Computed values

1. Pd$_3$CaBa$_2$O$_6$ [#69], Sr at the Ba position (Sr$_{\mathrm{Ba}}$) (8-fold site), x_Sr = 12.5%: r2SCAN computed widest gap near the Fermi level 1.667 eV, computed gap between filled and empty levels 1.667 eV
2. Zn$_2$Hg$_3$Se$_2$Te$_3$ [#8], neutral Te vacancy (V$_{\mathrm{Te}}$) (site 3 of 3), periodic cell with 30 atoms: r²SCAN-L computed widest gap near the Fermi level 0.760 eV, computed gap between filled and empty levels 0.760 eV
3. ordered Mg$_{0.75}$Zn$_{0.25}$O [#129], F at the O position (F$_{\mathrm{O}}$) (site 1 of 4), x_F = 12.5%: LDA computed widest gap near the Fermi level 1.155 eV, computed gap between filled and empty levels 0.000 eV
4. ordered Ga$_{0.625}$Al$_{0.375}$Sb [#6]: TASK computed widest gap near the Fermi level 0.994 eV, computed gap between filled and empty levels 0.994 eV
5. TaTlF$_6$ [#166], neutral Ta self-interstitial (Ta$_{\mathrm{i}}$), periodic cell with 24 atoms: HSE06 computed widest gap near the Fermi level 2.079 eV, computed gap between filled and empty levels 1.477 eV, net spin moment of the cell 1 μB, largest spin moment on one atom 0.425 μB
6. BaLiSb [#194], neutral Ba vacancy (V$_{\mathrm{Ba}}$), periodic cell with 24 atoms: HISS (remark: doubtful: the cells may be in different spin or electronic states, so their differences needn't come from the stated change) computed widest gap near the Fermi level 1.258 eV
7. Ca2Al2O5 [Ima2], Hg substituting for Al (4-fold site), 1 in 8: HSE06 (remark: doubtful: the moment doesn't fit the electron count, so bands are partly filled on this k-mesh) computed widest gap near the Fermi level 4.427 eV, computed gap between filled and empty levels 0.000 eV, net spin moment of the cell 0.501 μB, largest spin moment on one atom 0.146 μB
8. AlFeRuTa [#216], Os at the Fe position (Os$_{\mathrm{Fe}}$), site fraction 1/8: r2SCAN computed widest gap near the Fermi level 0.424 eV, computed gap between filled and empty levels 0.424 eV
9. chalcopyrite AlCuSe$_2$, Pd at the Al position (Pd$_{\mathrm{Al}}$), site fraction 1/10: HSEsol computed widest gap near the Fermi level 1.180 eV; vs experiment: undoped AlCuSe2 (I-42d): band gap 2.67 eV (direct)
10. SbAs$_3$Te$_6$ [#11], P at the As position (P$_{\mathrm{As}}$) (site 1 of 3), site fraction 1/12: rVV10 computed widest gap near the Fermi level 0.254 eV, computed gap between filled and empty levels 0.254 eV
11. ordered Mg$_2$Si$_{0.25}$Ge$_{0.75}$ [#221], neutral Mg vacancy (V$_{\mathrm{Mg}}$), periodic cell with 24 atoms: vdW-DF3-opt2 computed widest gap near the Fermi level 0.256 eV, computed gap between filled and empty levels 0.000 eV
12. Ge2Si [Pmm2]: HSE06 computed widest gap near the Fermi level 0.882 eV, computed gap between filled and empty levels 0.882 eV
13. MnLi$_2$TeO$_6$ [#146]: HSE12 computed widest gap near the Fermi level 3.428 eV, computed gap between filled and empty levels 3.428 eV, largest spin moment on one atom 2.792 μB
14. Ge2Bi2Te5 [R3m], Sb substituting for Ge (site 2 of 2), 1 in 8: r2SCAN computed widest gap near the Fermi level 0.252 eV, computed gap between filled and empty levels 0.000 eV
15. WMoS3Se, As substituting for S (site 2 of 3) in a sheet, 5.56% As: MS1 computed widest gap near the Fermi level 1.533 eV, computed gap between filled and empty levels 0.000 eV
16. SiO$_2$ [#148]: PBE0 computed widest gap near the Fermi level 8.128 eV, computed gap between filled and empty levels 8.128 eV; vs experiment: SiO2 (quartz, P3121): band gap 9.0 eV (approximate)
17. TlYP$_2$Se$_6$ [#4], neutral Se vacancy (V$_{\mathrm{Se}}$) (site 2 of 6), periodic cell with 40 atoms: DSH computed widest gap near the Fermi level 2.348 eV, computed gap between filled and empty levels 2.348 eV
18. MgZn2O3 [I4/mmm]: HSE06 computed widest gap near the Fermi level 3.442 eV, computed gap between filled and empty levels 3.442 eV; vs experiment: MgZn2O3 (alloy, P63mc): band gap 3.99 eV (film, optical transmission)
19. GaIn$_2$N$_3$ [#115], neutral N vacancy (V$_{\mathrm{N}}$) (site 1 of 3), periodic cell with 48 atoms: r²SCAN+D4 computed widest gap near the Fermi level 0.946 eV, computed gap between filled and empty levels 0.000 eV
20. AlIn$_6$P$_6$As [#1], Si at the P position (Si$_{\mathrm{P}}$) (site 4 of 6), site fraction 1/12: r²SCAN+rVV10 computed widest gap near the Fermi level 1.082 eV, computed gap between filled and empty levels 0.000 eV
21. β-Y2Si2O7 [C2/m]: PBEsol+SOC computed widest gap near the Fermi level 4.802 eV, computed gap between filled and empty levels 4.802 eV
22. NiO$_2$, N at the O position (N$_{\mathrm{O}}$) in a sheet, site fraction 1/24: HSE06 computed widest gap near the Fermi level 2.239 eV, computed gap between filled and empty levels 2.239 eV, net spin moment of the cell 1 μB, largest spin moment on one atom 0.650 μB
23. MgZn4Se4Te [Cm]: HSE06 computed widest gap near the Fermi level 2.227 eV, computed gap between filled and empty levels 2.227 eV
24. Cu$_2$BeSiTe$_4$ [#121], Se at the Te position (Se$_{\mathrm{Te}}$), site fraction 1/16: HSE06 computed widest gap near the Fermi level 0.800 eV, computed gap between filled and empty levels 0.800 eV
25. Ga$_7$InP$_2$As$_6$ [#35]: CAM-B3LYP computed widest gap near the Fermi level 3.721 eV, computed gap between filled and empty levels 3.721 eV
26. VZnLa$_2$O$_6$ [#148], Cu at the Zn position (Cu$_{\mathrm{Zn}}$), site fraction 1/4: r2SCAN computed widest gap near the Fermi level 0.373 eV, computed gap between filled and empty levels 0.000 eV
27. InSc$_4$Y$_3$N$_8$ [#115]: LDA computed widest gap near the Fermi level 0.228 eV, computed gap between filled and empty levels 0.228 eV
28. CdI2-type SiS$_2$, Pb at the Si position (Pb$_{\mathrm{Si}}$), site fraction 1/9: LDA computed widest gap near the Fermi level 0.566 eV, computed gap between filled and empty levels 0.566 eV
29. CoC$_4$N$_2$H$_4$Cl$_2$, 2D sheet: HSEsol (remark: doubtful) computed widest gap near the Fermi level 2.449 eV, computed gap between filled and empty levels 2.449 eV
30. Zr$_2$HfS$_6$ [#148], Ta at the Hf position (Ta$_{\mathrm{Hf}}$), site fraction 1/4: optPBE-vdW computed widest gap near the Fermi level 0.776 eV, computed gap between filled and empty levels 0.000 eV
31. Sc5CuS8 [F-43m]: mBEEF computed widest gap near the Fermi level 1.347 eV, computed gap between filled and empty levels 1.347 eV
32. Cu2CdSiS4 [Pmn21], As substituting for Cu, 1 in 8: B3PW91 computed widest gap near the Fermi level 2.249 eV, computed gap between filled and empty levels 2.249 eV; vs experiment: undoped Cu2CdSiS4 (orthorhombic, Pmn21): band gap 2.45 eV